Calculated properties

Crystal; Space group; experiment; Functional; Bulk modulus [GPa]
CdZnTe2; P3m1; -; r²SCAN; 44
Li2SnF6; P-31m; -; PBE+D3(BJ); 63
Au2InSn2Sb; P-4m2; -; MACE-MPA-0 (machine-learned potential); 65
YScInN3; P3m1; -; r²SCAN+D3(BJ); 191
PtSe; Fm-3m; -; r²SCAN; 146
NaCl-type GaAs; -; GaAs (cubic, F-43m): bulk modulus 75 GPa; PBE+D3(BJ); 80
ZrMoN2; R-3m; -; PET-OMAD-S (machine-learned potential); 282
Li2TaAsO6; R3; -; MACE-MPA-0 (machine-learned potential); 147
CoAlCu2; P4mm; -; MACE-MPA-0 (machine-learned potential); 152
ScH2F; P4/mmm; -; PW91; 57
Co; Fm-3m; bulk modulus 182 GPa (300 K); PBE; 224
Al2PAs; R3m; -; PBE+D4; 80